Calculated properties

compound & space group & case & observed & functional & remark & result \\
\hline
Ni4Ti & R-3m, No. 166 & - & - & PET-OMat-S (machine-learned potential) & - & average volume per atom 11.8 Å^3/atom \\
Ru2Ni3Al3Si2 & Amm2 & +3% biaxial strain in the (001) plane, other dimensions held & - & HISS & - & calculated energy band gap 0.00 eV \\
γ-tungsten oxide (W18O49) & - & +1.5% isotropic strain within the (001) plane & - & r2SCAN+SOC & - & electronic DOS in a window of about ±0.4 eV centered on the Fermi energy 0.188 states/eV per atom; elastic strain energy 8.866 meV/atom; average in-plane normal stress (+ tensile, − compressive) 7.061 GPa \\
CuSr2Sb & Fm-3m, No. 225 & - & - & WC & - & Poisson's ratio (Voigt–Reuss–Hill average) 0.244; polycrystalline longitudinal elastic wave velocity v_l 3.682 km/s; polycrystalline transverse sound velocity 2.142 km/s; Debye temperature from elastic constants 230.6 K \\
CuCN2 & P63/mmc, No. 194 & - & - & LDA & doubtful: it includes the strain energy of another functional's geometry & E_f 0.13 eV per atom \\
Ga3Co2Ni & P4/mmm, No. 123 & - & - & MS1 & - & average volume per atom 11.6 Å^3/atom \\
NiRh2ScB & P4/mmm, No. 123 & - & - & HSE06 & - & electronic DOS in a window of about ±0.2 eV centered on the Fermi energy 0.034 states/eV per atom \\
TaAu6Ni2 & C2/m & - & - & r2SCAN & - & mean distance between the gold site and the 12 closest atoms 2.851 Å \\
C5H12N2S & P21/c, No. 14 & - & - & r2SCAN+D3(BJ) & - & calculated energy band gap 4.17 eV \\
Fe3C & R-3c, No. 167 & ferromagnetic alignment & Fe3C (Pnma): density = 7.69 g/cm³ (X-ray) & PBEsol & - & unit cell dimension a 4.559 Å; c-axis length 12.81 Å; mass density 7.758 g cm⁻³; mean nearest-neighbor separation 1.884 Å \\
Mn3Ni5 & Cmmm & - & - & MEAM (force field) & doubtful: it relaxed to a cell whose proportions differ from the given one's by over 8% & average volume per atom 11.5 Å^3/atom \\
SnTaBa2O6 & P4/mmm, No. 123 & - & - & PBEsol & - & calculated energy band gap 0.00 eV \\
HgBa2Se2F2 & P-4m2, No. 115 & - & - & SevenNet-0+D3(BJ) (machine-learned potential) & without LO-TO splitting & highest Γ-point phonon frequency 263 cm^-1 \\
Cu2FeAlO4 & P-3m1 & - & - & r2SCAN & - & unit cell dimension a 2.866 Å; c-axis length 11.41 Å; mass density 5.603 g cm⁻³; mean nearest-neighbor separation 1.867 Å \\
Ni3Pt3Ti2 & Pmmm, No. 47 & uniaxial strain ∥ [010]: -1% & - & EAM (force field) & - & average volume per atom 13.7 Å^3/atom \\
NbHfSrNaO6 & F-43m, No. 216 & - & - & LDA & - & calculated smallest direct gap 2.478 eV \\
Ga2Fe3Mn3 & Pmmm, No. 47 & - & - & r2SCAN & - & spin polarization near E_F -0.61 %; highest spin moment of any atom 3.013 Bohr magnetons \\
PtLaPO & P4/nmm, No. 129 & - & - & LAK & - & electronic DOS in a window of about ±0.2 eV centered on the Fermi energy 0.298 states/eV per atom \\
MoGe2 & P6222, No. 180 & - & MoGe2 (Pnma): volume = 15.65 Å³/atom (diffraction) & PBEsol & - & average volume per atom 14.8 Å^3/atom \\
ordered MgSn0.5Si0.5As2 & I-4, No. 82 & (100)-plane biaxial strain: +2%, cell clamped out of plane & - & LDA & - & hole effective mass (harmonic mean over directions) 0.188 m_0; elastic strain energy 7.308 meV/atom; average in-plane normal stress (+ tensile, − compressive) 2.398 GPa \\
Ir2MnGe & Fm-3m, No. 225 & - & - & TM & - & E_f -0.26 eV per atom \\
Fe2CoMgB & P4/mmm, No. 123 & - & - & r2SCAN & doubtful: the cell is unstable against strain in DFT & elastic stiffness c11 151.6 GPa; elastic stiffness c12 152.3 GPa; elastic stiffness c13 68.19 GPa; elastic stiffness c33 263.6 GPa; elastic stiffness c44 41.64 GPa \\
Sc5RbTe8 & C2/m, No. 12 & uniaxial strain ∥ [100]: +1% & - & r2SCAN & - & elastic strain energy 0.418 meV/atom; uniaxial stress (tension positive) 0.455 GPa \\
LaIrSn2 & Cmcm & on the lattice of LaIrGa2 & - & r2SCAN+rVV10+SOC & - & electronic DOS in a window of about ±0.2 eV centered on the Fermi energy 0.382 states/eV per atom \\